DFT results

crystal; symmetry; system; expt.; functional; cell volume per atom [Å³/atom]
rhombohedral Cr₂Se₃; -; under biaxial strain of -1.2% in the (0001) plane; unstrained Cr2Se3 (R-3): volume = 19.49 Å³/atom (diffraction); SevenNet-l3i5 (machine-learned potential); 20.3
CuNaRbBr₄; I4̄m2; -; -; DFT-PBEsol; 35.4